Calculated properties

compound & space group & theory & V/N [Å³ per atom] & experiment \\
\hline
trigonal GdIn17Se9S9 & P3m1 & r2SCAN+rVV10 & 31.7 & - \\
hexagonal B15C24N13 & P-6 & r2SCAN & 9.4 & - \\
tetragonal HoB4 & P4/mbm & r2SCAN & 10.0 & - \\
monoclinic KBa14LaSc16O40 & Pm & r2SCAN & 15.5 & - \\
monoclinic Sc2GeO5 & C2/c & HSE06 & 12.7 & volume 12.69 Å³/atom (diffraction) \\
rhombohedral AuRhS2 & R-3m & r2SCAN+rVV10 & 18.7 & - \\
Pt3Sn & I4/mmm & r2SCAN & 16.4 & Pt3Sn (Pm-3m): volume 16.00 Å³/atom (diffraction) \\
monoclinic NaLa2TaO6 & P21/c & r2SCAN & 13.9 & - \\
Cs2Cu2SnS4 & Fddd & r2SCAN & 29.9 & - \\
CsKPtTe3 & P-1 & r2SCAN+rVV10 & 38.0 & - \\
monoclinic ZnSc2GeS6 & P21/c & r2SCAN & 23.0 & - \\
tetragonal Ba2Rh2Cu4P5 & I4/mmm & r2SCAN & 18.2 & - \\